formula & space group & theory & lattice constant a [Å] & unit-cell edge length c [Å] & experimental value \\
\hline
Zr5Sn3 & P63/mcm & LDA & 8.376 & 5.678 & a = 8.461, c = 5.777 Å (hexagonal Mn5Si3-type, powder XRD Rietveld refinement) \\